Simulation summary

1. calcite-type GaBO₃ [No. 167], (0001) in-plane biaxial strain of -2.4%: DFT-r2SCAN cell volume per atom 8 Å3/atom; vs measured: unstrained GaBO3 (R-3c): volume 8.53 Å³/atom (100 K, diffraction)
2. Ag₂In₂Si [No. 8], P = 4 GPa: PET-MAD-S 1.6 (machine-learned potential) cell volume per atom 19 Å3/atom
3. ordered CuIn₀.₅Ga₀.₅O₂ [No. 164], (10-10) in-plane biaxial strain of +0.8%: PET-OMat-S (machine-learned potential) cell volume per atom 13 Å3/atom
4. W₄AlN₅ [No. 87], P = 3 GPa: DFT-r2SCAN cell volume per atom 10 Å3/atom
5. ZrS [No. 129], (100) in-plane biaxial strain of +1%: DFT-PBEsol cell volume per atom 17 Å3/atom; vs measured: unstrained ZrS (P4/nmm): volume 19.88 Å³/atom (diffraction)
6. HfNi₂Si₂ [No. 139]: DFT-PBE cell volume per atom 14 Å3/atom
7. ordered MgGe₀.₅Si₀.₅N₂ [No. 7], [001] axis strained uniaxially by -0.75%: DFT-PBE cell volume per atom 11 Å3/atom
8. PbGe [No. 216]: DFT-r2SCAN cell volume per atom 32 Å3/atom
9. Sr₂Mn₆O₁₃ [No. 12]: PBE+U cell volume per atom 12 Å3/atom
10. AlTaW₂Mo₄ [No. 166]: DFT-PBEsol cell volume per atom 16 Å3/atom
11. PbSi₅C₆ [No. 156], (10-10) in-plane biaxial strain of +0.8%: PET-MAD-S 1.6 (machine-learned potential) cell volume per atom 12 Å3/atom
12. ScCdInO4 [R3m], at 10 GPa: DFT-PBEsol cell volume per atom 13 Å3/atom
13. Cs2TiGe3O9 [P63/m], +1.5% biaxial strain in the (0001) plane: DFT-PBE cell volume per atom 17 Å3/atom; vs measured: unstrained Cs2TiGe3O9 (P63/m): volume 15.46 Å³/atom (diffraction)
14. L12-ordered CuAu₃: DFT-PBE cell volume per atom 17 Å3/atom; vs measured: volume 15.76 Å³/atom (diffraction)
15. ordered HgS₀.₇₅Te₀.₂₅ [No. 121], (001) in-plane biaxial strain of +2.4%: DFT-PBEsol cell volume per atom 28 Å3/atom
16. Pb₂SnTiO₆ [No. 123], P = 12 GPa: SevenNet-0 (machine-learned potential) cell volume per atom 12 Å3/atom
17. LaB6 [Pm-3m], at 4 GPa: WC cell volume per atom 10 Å3/atom; vs measured: LaB6 (Pm-3m) at ambient pressure: volume 10.26 Å³/atom (diffraction)
18. Mg₃ZnCd₂S₃Se₃ [No. 8], [010] axis strained uniaxially by +1.5%: DFT-PBE cell volume per atom 25 Å3/atom
19. HfCo₆Ge₄Si₂ [No. 187], (11-20) in-plane biaxial strain of -1%: DFT-PBEsol cell volume per atom 12 Å3/atom
20. 1T-TiTe2 [P-3m1]: PBE+D3(BJ) cell volume per atom 25 Å3/atom; vs measured: volume 26.76 Å³/atom (diffraction)
21. Bi₂RuFeO₆ [No. 146]: DFT-PBE cell volume per atom 13 Å3/atom
22. ZrTe [P-6m2]: MACE-MPA-0 (machine-learned potential) cell volume per atom 23 Å3/atom; vs measured: volume 23.68 Å³/atom (diffraction)
23. Ge₃Si₂C [No. 44]: GFN1-xTB (tight binding) cell volume per atom 19 Å3/atom
24. YSc6InN8 [Pm]: DFT (LDA) cell volume per atom 11 Å3/atom